Simulation summary

formula  space group  system  lab value  functional  remark  result
Hf2Zr3S10  -  P substituting for S (site 2 of 5) in a sheet, 1 in 20  -  DFT (PBE)  -  calculated largest spacing between adjacent energy levels near the Fermi level 0.900 eV; calculated energy gap between occupied and unoccupied states 0.000 eV
Al1 Co1  R-3m  (10-10)-oriented surface, 5.4 Å film  -  DFT (PBE)  -  D(E) averaged from about 0.2 eV below to about 0.2 eV above EF 0.872 states/eV per atom; degree of spin polarisation around EF -29.35 %; highest spin moment of any atom 1.365 μB
Sc2In2AlN5  Imm2  neutral Sc vacancy (site 2 of 2), 30-atom cell  -  DFT (PBEsol)  -  highest spin moment of any atom 0.100 μB
Mg1 Pb1  P4/mmm  -  -  DFT (LDA)  -  cell volume per atom 25 A^3/atom
FeCo2Pd3  Cm  -  -  SevenNet-0 (machine-learned potential)  doubtful: it relaxed to a cell whose proportions differ from the given one's by over 8%  cell volume per atom 14 A^3/atom
Ga2 In1 O6 Sc1  P-3m1  (10-10)-oriented surface, 8.6 Å film  -  DFT (PBEsol)  -  average nearest-neighbour interatomic distance 1.949 angstrom; slab thickness between the outermost nuclei 7.984 angstrom; shortest interatomic contact 1.816 angstrom
Co1 Ni2 Ru1 Si8  P4/mmm  neutral Co_i, 24-atom cell  -  DFT (r2SCAN)  -  D(E) averaged from about 0.4 eV below to about 0.4 eV above EF 0.275 states/eV per atom
rock-salt ZnS  -  -  -  DFT (LDA)  doubtful  D(E) averaged from about 0.4 eV below to about 0.4 eV above EF 0.145 states/eV per atom
Lu1 O3 Y1  P63/mmc  (11-20)-oriented surface, 3.6 Å film  -  AM05  -  CBM depth below vacuum 1.5 eV
As1 Nb1 P1 Ta1  Imm2  (010)-oriented surface, 5.2 Å film  -  DFT (PBE)  -  average nearest-neighbour interatomic distance 2.507 angstrom; slab thickness between the outermost nuclei 3.593 angstrom; shortest interatomic contact 2.449 angstrom
wurtzite GaN  P63mc  neutral F interstitial, 36-atom cell  -  DFT (LDA)  doubtful  net spin magnetisation per cell 0.000 μB; highest spin moment of any atom 0.000 μB
CdZnSSe  P3m1  I substituting for S, under -1% of biaxial strain in the (0001) plane (on the ordered crystal's own axes), 1 in 9  -  DFT (PBE)  -  a 4.079 angstrom; c-axis length 6.976 angstrom; ⟨d⟩ from the doped site to its 4 NNs 2.929 angstrom; ΔV_atom/V_atom 2.409 %
As1 Be1 Li1  P4/nmm  (100)-oriented surface, 7.5 Å film  -  DFT (PBE)  -  ionization potential 4.1 eV
Co3 Ir1 Ru2  P-3m1  (10-10)-oriented surface, 4.5 Å film  -  DFT (PBEsol)  -  D(E) averaged from about 0.2 eV below to about 0.2 eV above EF 1.433 states/eV per atom; degree of spin polarisation around EF -22.53 %; highest spin moment of any atom 1.756 μB
KBBF (KBe2BO3F2)  R32  -  optical gap 8.43 eV (UV absorption edge)  PBE+D3  -  calculated largest spacing between adjacent energy levels near the Fermi level 6.057 eV; calculated energy gap between occupied and unoccupied states 6.057 eV
Ge1 N4 Si2  Cc  neutral v_N (site 2 of 4), 28-atom cell  -  DFT (r2SCAN)  -  net spin magnetisation per cell 1 μB; highest spin moment of any atom 0.252 μB